Calculated properties

TiFeCoSi [F-43m] was studied in r²SCAN, where its G-modulus equals 128 GPa and its Young's modulus equals 319 GPa.
Measurements on Ga2O3 (Pna21) find a Young's modulus of 256.1 GPa (film, (001) face, nanoindentation). Measurements on Ga2O3 (β, C2/m) find a shear modulus of 88 GPa (Voigt average from measured single-crystal stiffnesses). kappa-gallia [Pna21, #33] was studied in r²SCAN, where its G-modulus equals 77 GPa and its Young's modulus equals 205 GPa.
RhPb2 [I4/mcm, #140] was studied in r²SCAN, where its G-modulus equals 34 GPa and its Young's modulus equals 90 GPa.
CaIn10O16 [R3m, #160] was studied in r²SCAN, where its G-modulus equals 37 GPa and its Young's modulus equals 101 GPa.
Within r²SCAN, Ba2FeReO6 [Fm-3m] is found to have a G-modulus of 77 GPa and a Young's modulus of 200 GPa.
Within r²SCAN, Cs2Hf(BO3)2 [R-3m] is found to have a G-modulus of 34 GPa and a Young's modulus of 81 GPa.
KCoO2 [P63/mmc, #194] was studied in r2SCAN+U, where its G-modulus equals 91 GPa and its Young's modulus equals 227 GPa.
Y2SbTe [R-3m, #166] was studied in r²SCAN, where its G-modulus equals 37 GPa and its Young's modulus equals 94 GPa.
Within r²SCAN, Tc3P [I-42m] is found to have a G-modulus of 99 GPa and a Young's modulus of 265 GPa.
TaNb4Se2S2 [C2/m] was studied in r²SCAN, where its G-modulus equals 65 GPa and its Young's modulus equals 167 GPa.
Within r²SCAN, CrAl3 [I4/mmm, #139] is found to have a G-modulus of 90 GPa and a Young's modulus of 208 GPa.
Within r2SCAN+rVV10, indium monoselenide [P63mc, #186] is found to have a G-modulus of 15 GPa and a Young's modulus of 39 GPa.